{"formula": "ordered Ba0.5Sr0.5RhO3", "sg": "P3m1", "xc": "r²SCAN", "atomic volume [Å3/atom]": 14.0}
{"formula": "GaCuMg4", "sg": "I422", "case": "at a pressure of 8 GPa", "xc": "PET-MAD-S 1.6 (machine-learned potential)", "atomic volume [Å3/atom]": 16.8}
{"formula": "CaUSi4", "sg": "Cm", "xc": "SevenNet-0 (machine-learned potential)", "remark": "not the ground state", "atomic volume [Å3/atom]": 19.2}
{"formula": "Ti3SbO2", "sg": "P-3m1", "case": "at a pressure of 12 GPa", "xc": "HISS", "atomic volume [Å3/atom]": 11.8}
{"formula": "Pd3ScMg2", "sg": "P4/mmm", "xc": "r²SCAN", "atomic volume [Å3/atom]": 16.5}
{"formula": "GaB2NSb2", "sg": "P3m1", "xc": "rMS-RPBEl", "atomic volume [Å3/atom]": 16.6}
{"formula": "Hf6NO", "sg": "P3", "xc": "r²SCAN", "atomic volume [Å3/atom]": 17.2}
{"formula": "C9H3Cl2NO2S", "sg": "C2/c", "case": "at a pressure of 4.5 GPa", "xc": "r2SCAN+D4", "atomic volume [Å3/atom]": 10.7, "expt.": "C9H3Cl2NO2S (C2/c) at ambient pressure: volume = 13.11 Å³/atom (120 K, diffraction)"}
{"formula": "K2CaSe2", "sg": "P-3m1", "case": "(10-10) biaxial strain, ε = +0.8%", "xc": "PET-OMat-S (machine-learned potential)", "atomic volume [Å3/atom]": 32.8}
{"formula": "ordered Hf0.8Zr0.2S1.2Se0.8", "sg": "P3m1", "case": "at a pressure of 0.5 GPa", "xc": "r2SCAN+D3(BJ)", "atomic volume [Å3/atom]": 23.1}
{"formula": "CuHg2GaTe4", "sg": "I-42m", "xc": "PET-OMat-S (machine-learned potential)", "atomic volume [Å3/atom]": 32.3}
{"formula": "Ge3SeTe2", "sg": "Pmmn", "case": "(100) biaxial strain, ε = -1%", "xc": "HSE", "atomic volume [Å3/atom]": 25.4}
{"formula": "Co2RuTiSi5", "sg": "P3m1", "xc": "GGA-PBEsol", "atomic volume [Å3/atom]": 13.8}
{"formula": "In3Te4", "sg": "R-3m", "xc": "r2SCAN+D3(BJ)", "atomic volume [Å3/atom]": 31.0}
{"formula": "BSe", "sg": "R-3m", "case": "at 2 GPa", "xc": "rev-vdW-DF2", "atomic volume [Å3/atom]": 15.5}
{"formula": "In3CuAg4", "sg": "P3m1", "xc": "GGA-PBEsol", "atomic volume [Å3/atom]": 18.3}
{"formula": "TiHf2S2Se4", "sg": "P-3m1", "xc": "optPBE-vdW", "atomic volume [Å3/atom]": 24.1}
{"formula": "ordered Sc0.4In0.4Ga0.2N", "sg": "R3m", "case": "at a pressure of 10 GPa", "xc": "GGA-PBEsol", "atomic volume [Å3/atom]": 10.9}
{"formula": "NiAs-type ZrTe", "sg": "P63/mmc", "xc": "vdW-DF-cx", "atomic volume [Å3/atom]": 23.9, "expt.": "volume = 22.49 Å³/atom (diffraction)"}
{"formula": "GaPb2BaO4F", "sg": "I4/mcm", "xc": "r²SCAN", "atomic volume [Å3/atom]": 15.6}
{"formula": "Cd2Hg2SSe3", "sg": "P3m1", "xc": "PET-OMAD-S (machine-learned potential)", "atomic volume [Å3/atom]": 27.6}
{"formula": "ZrCo2Si2", "sg": "I4/mmm", "xc": "r²SCAN", "atomic volume [Å3/atom]": 13.3}
{"formula": "Zn3Ti2Zr", "sg": "P4/mmm", "xc": "GGA-PBEsol", "atomic volume [Å3/atom]": 15.8}
{"formula": "NaIn4I5", "sg": "R-3m", "xc": "r²SCAN", "atomic volume [Å3/atom]": 40.8}
{"formula": "Al2NbV3N2", "sg": "P3m1", "xc": "GGA-PBEsol", "atomic volume [Å3/atom]": 12.0}
{"formula": "Al6N5As", "sg": "R3", "case": "(0001) biaxial strain, ε = -1%", "xc": "HSE", "atomic volume [Å3/atom]": 11.8}
{"formula": "Ni4TiHf2Ge4", "sg": "Immm", "xc": "SG4", "atomic volume [Å3/atom]": 14.2}
{"formula": "Cu7Sn3", "sg": "C2/m", "case": "+1.5% uniaxial strain along [001]", "xc": "r²SCAN", "atomic volume [Å3/atom]": 14.9}
{"formula": "Cu3InSn3Bi", "sg": "Pmm2", "xc": "GGA-PBEsol", "atomic volume [Å3/atom]": 22.0}
{"formula": "HfTi3Sn2", "sg": "P-3m1", "case": "P-3m1 order with 57% unlike pairs", "xc": "PET-MAD-S 1.6 (machine-learned potential)", "atomic volume [Å3/atom]": 18.9}
{"formula": "Nb2Sr2O7", "sg": "Cmc2_1", "case": "under uniaxial strain of -2% in the [100] direction", "xc": "r²SCAN", "atomic volume [Å3/atom]": 13.9, "expt.": "unstrained Nb2Sr2O7 (Cmc21): volume = 13.58 Å³/atom (diffraction)"}
{"formula": "La3MgN", "sg": "Pmmm", "xc": "r²SCAN", "atomic volume [Å3/atom]": 28.2}